Task: estimate the GFN1-xTB (tight binding) result for Ge5C3 (P3m1).
Answer: bulk modulus 56 GPa

Task: estimate the PET-OMat-S (machine-learned potential) result for Zn4SSe2Te (P3m1).
Answer: bulk modulus 53 GPa

Q: What does DFT (PBE) give for SnAlAsSe (P4/mmm)?
A: The bulk modulus is 62 GPa.

Task: estimate the PET-OMat-S (machine-learned potential) result for PtCo2GaAl2 (Cmmm).
Answer: bulk modulus 173 GPa

Q: What does PET-MAD-S 1.6 (machine-learned potential) give for CuZn2AlS4 (I-42m)?
A: The bulk modulus is 76 GPa.

In experiments on BaTiO3 (Pm-3m), the bulk modulus is 200 GPa (cubic perovskite).
Task: estimate the BLYP result for cubic perovskite barium titanate.
Answer: bulk modulus 153 GPa

Q: What does MACE-MPA-0+D3(BJ) (machine-learned potential) give for YOBiS2 (P4/nmm)?
A: The bulk modulus is 76 GPa.

Q: What does DFT (PBEsol) give for B2 rhodium aluminide (Pm-3m)?
A: The bulk modulus is 213 GPa.

Q: What does r2SCAN+rVV10 give for sodium silver selenide (NaAgSe) (P4/nmm)?
A: The bulk modulus is 43 GPa.

Q: What does Stillinger-Weber (force field) give for Cd4Hg2SeTe5 (P3m1)?
A: The bulk modulus is 44 GPa.

Task: estimate the SevenNet-l3i5 (machine-learned potential) result for CrCoNi2B4 (Pm).
Answer: bulk modulus 261 GPa

Q: What does DFT (PBEsol) give for TiSiC2 (P6_3mc)?
A: The bulk modulus is 186 GPa.

Q: What does DFT (LDA) give for K6BiAs (P4/mmm)?
A: The bulk modulus is 18 GPa.

Q: What does DFT (PBEsol) give for calcium manganese vanadium oxide (Ca2MnVO6) (P4/mmm)?
A: The bulk modulus is 182 GPa.

Task: estimate the MACE-MPA-0 (machine-learned potential) result for TiTaAl4 intermetallic (Imma).
Answer: bulk modulus 141 GPa

Task: estimate the PET-MAD-S 1.6 (machine-learned potential) result for MoCu5 intermetallic (P6_322).
Answer: bulk modulus 164 GPa

Measurements on Ge (Fd-3m) find a bulk modulus of 77.8 GPa (single crystal, 298 K, from single-crystal stiffnesses).
Q: What does DFT (LDA) give for germanium-I?
A: The bulk modulus is 73 GPa.

Q: What does DFT (PBE) give for ZnAg3 (Pm-3m)?
A: The bulk modulus is 90 GPa.

Q: What does DFT (PBE) give for LiSbS2 (R-3m)?
A: The bulk modulus is 44 GPa.

Task: estimate the DFT (r2SCAN) result for Mg2GeSiO6 (R3).
Answer: bulk modulus 199 GPa

Measurements on CuI (F-43m) find a bulk modulus of 36.6 GPa (powder, high-pressure neutron diffraction).
Q: What does r2SCAN+D3(BJ) give for wurtzite copper(I) iodide (P6_3mc)?
A: The bulk modulus is 48 GPa.

Q: What does DFT (PBE) give for TaVC2 (P4/mmm)?
A: The bulk modulus is 308 GPa.

Task: estimate the PET-OMat-S (machine-learned potential) result for tungsten titanium silicide (WTiSi2) (Pmc2_1).
Answer: bulk modulus 188 GPa

Q: What does MACE-MPA-0 (machine-learned potential) give for ordered Mg0.4Zn0.6O (Imm2)?
A: The bulk modulus is 123 GPa.

Task: estimate the SevenNet-l3i5 (machine-learned potential) result for IrCo2 intermetallic (P-3m1).
Answer: bulk modulus 269 GPa

Task: estimate the SevenNet-l3i5 (machine-learned potential) result for NbMnFe4 intermetallic (P-6m2).
Answer: bulk modulus 127 GPa

Q: What does PET-OMat-S (machine-learned potential) give for TiWRu3Ni3 intermetallic (Pmm2)?
A: The bulk modulus is 239 GPa.

Q: What does SevenNet-l3i5 (machine-learned potential) give for lead hafnium tin oxide (Pb2HfSnO6) (R3m)?
A: The bulk modulus is 119 GPa.

Q: What does MACE-MPA-0 (machine-learned potential) give for Be2TaVP2 (P-6m2) (remark: doubtful: it relaxed to a cell whose proportions differ from the given one's by over 8%)?
A: The bulk modulus is 175 GPa.

Task: estimate the MACE-MPA-0 (machine-learned potential) result for HfZrGe2O8 (C2/m).
Answer: bulk modulus 195 GPa

Q: What does SevenNet-0 (machine-learned potential) give for Mn2PdZn intermetallic (P4/mmm)?
A: The bulk modulus is 98 GPa.

Task: estimate the MACE-MPA-0 (machine-learned potential) result for H2TaNbO6 (C2/c).
Answer: bulk modulus 59 GPa